[PBEsol] tetragonal BaNb₂O₆Pb (P4/mmm, no. 123), Vac_Pb⁰, supercell of 40 atoms: density of states within about 0.4 eV of the Fermi level = 0.242 states/eV per atom
[PBEsol] trigonal C₂INb₃ (P3̄m1, no. 164): formation energy = -0.46 eV/atom
[PBEsol] cubic ordered Ba₀.₅Sr₀.₅TiO₃ (Fm3̄m, no. 225): density = 5.675 g/cm³, mean distance to the nearest neighbour = 2.131 Å, lattice constant a = 7.871 Å, mean distance from Sr to its 12 nearest neighbours = 2.783 Å, mean distance from Ba to its 12 nearest neighbours = 2.783 Å
[MACE-MPA-0 (machine-learned potential)] orthorhombic ordered Hf₀.₈Zr₀.₂N (Immm, no. 71): volume = 11.8 Å³/atom
[PBEsol] PtNi3Al4 (Cmmm), (100) surface, 5.8 Å film: mean distance to the nearest neighbour = 2.422 Å, distance between the film's outermost nuclei = 5.426 Å, shortest distance between two atoms = 2.387 Å
[PBEsol] rock-salt PbSe (Fm3̄m, no. 225): volume = 28.3 Å³/atom [experiment: volume = 28.45 Å³/atom (120 K, diffraction)]
[r²SCAN] La4CrWO12 (Amm2) (remark: doubtful): electron effective mass = 2.67 m_e
[PBE] orthorhombic ordered Sr₀.₅Ca₀.₅H₂ (Pmn2₁, no. 31), O_H (3-fold site), 6.25% O doping: computed widest gap near the Fermi level = 2.865 eV, computed gap between filled and empty levels = 0.000 eV
[PBEsol] BaSc4Si3 (P4/mmm): density of states within about 0.4 eV of the Fermi level = 0.773 states/eV per atom
[PBEsol] Ga2Al3As5, (100) film, about 8 Å thick ({110} on the underlying cubic axes), with Sb for the outermost As: electron affinity = 4.09 eV
[PET-OMAD-S (machine-learned potential)] zinc-blende SeZn, (110) slab, 11.9 Å thick layer: surface energy = 0.39 J/m2 [experiment: surface energy = 0.6 J/m² ((110) face, fracture energy, fracture experiments)]
[MACE-MPA-0 (machine-learned potential)] trigonal Ge₂Sc₂Te₅ (P3̄m1, no. 164), S_Te (next to 6 Ge), 1 of 20 replaced (remark: doubtful: it includes the strain energy of another functional's geometry): substitution energy = -0.14 eV
[r²SCAN+SOC] IrCu5Al6 (Pmmm), neutral Cu vacancy (next to 8 Al), 24-atom cell, from the pure elements (remark: doubtful: it includes the strain energy of another functional's geometry): formation energy = 0.10 eV
[SevenNet-0 (machine-learned potential)] rock-salt FNa (Fm3̄m, no. 225): volume = 12.9 Å³/atom [experiment: volume = 12.49 Å³/atom (341 K, diffraction)]
[r²SCAN] orthorhombic CHf₄N₃ (Cmmm, no. 65), C_N⁰ (site 2 of 2), supercell of 32 atoms: density of states within about 0.4 eV of the Fermi level = 0.246 states/eV per atom
[r²SCAN] hexagonal MoN (P6₃/mmc, no. 194): density of states within about 0.2 eV of the Fermi level = 0.358 states/eV per atom